With PBE, we obtain for trigonal ScCuS2 in P3m1, No. 156 (at 3 gigapascals) a static εr of 19.5.

When AlN (F-43m) is measured, the static permittivity is 8.07 (film, from the ellipsometric dielectric function). With r2SCAN, we obtain for zinc-blende aluminium nitride ((001) biaxial strain, ε = -0.8%) a static εr of 8.0.